| Formula | Space group | Case | Theory | Result | experimental value |
|---|---|---|---|---|---|
| C2 Ge1 Si6 Sn3 | P3, #143 | neutral Si antisite on the C site (site 1 of 2), 36-atom cell | HSE06@PBE | calculated width of the largest electronic gap close to E_F 0.808 eV; calculated HOMO-LUMO gap 0.808 eV | - |
| BaSr2MgGe2O8 | P-3m1 | N substituting for O (2-fold site), 1 in 16 | r²SCANh | calculated width of the largest electronic gap close to E_F 3.272 eV; calculated HOMO-LUMO gap 0.000 eV; total magnetic moment per cell 1 Bohr magnetons; max. atomic spin moment m_s 0.636 Bohr magnetons | - |
| β-MgCl₂ | - | neutral Mg vacancy, 27-atom cell | PBE+D3(BJ) | calculated width of the largest electronic gap close to E_F 5.478 eV; calculated HOMO-LUMO gap 0.000 eV | undoped MgCl2 (R-3m): band gap = 9.2 eV |
| cesium zinc bromide (Cs₂ZnBr₄) | Pnma, #62 | substitutional Cl on the Br site (site 3 of 3), 1 in 16 | HSE06@PBE | calculated width of the largest electronic gap close to E_F 4.974 eV; calculated HOMO-LUMO gap 4.974 eV | - |
| C2 Pb1 Si1 | R3m, #160 | neutral Pb antisite on the Si site, under -1% of biaxial strain in the (0001) plane (on the ordered crystal's own axes), 28-atom cell | PBE | calculated width of the largest electronic gap close to E_F 0.585 eV; calculated HOMO-LUMO gap 0.585 eV | - |
| ordered Mg₀.₂₅Zn₀.₇₅O | Cm, #8 | substitutional Sn on the Zn site (site 3 of 3), 1 in 18 | HSE06@PBE | calculated width of the largest electronic gap close to E_F 2.091 eV; calculated HOMO-LUMO gap 1.204 eV | Mg0.25Zn0.75O (alloy, wurtzite, P63mc): band gap = 3.8 eV (film, 300 K, optical absorption) |
| ordered Hf₀.₅Zr₀.₅O₂ | P4̄m2, #115 | neutral Hf vacancy, 24-atom cell | LDA | calculated width of the largest electronic gap close to E_F 3.100 eV; calculated HOMO-LUMO gap 0.000 eV | - |
| thallium palladium chloride (Tl₂PdCl₄) | P4/mmm, #123 | substitutional Pb on the Tl site, 1 in 8 | PBE | calculated width of the largest electronic gap close to E_F 1.014 eV; calculated HOMO-LUMO gap 0.000 eV | - |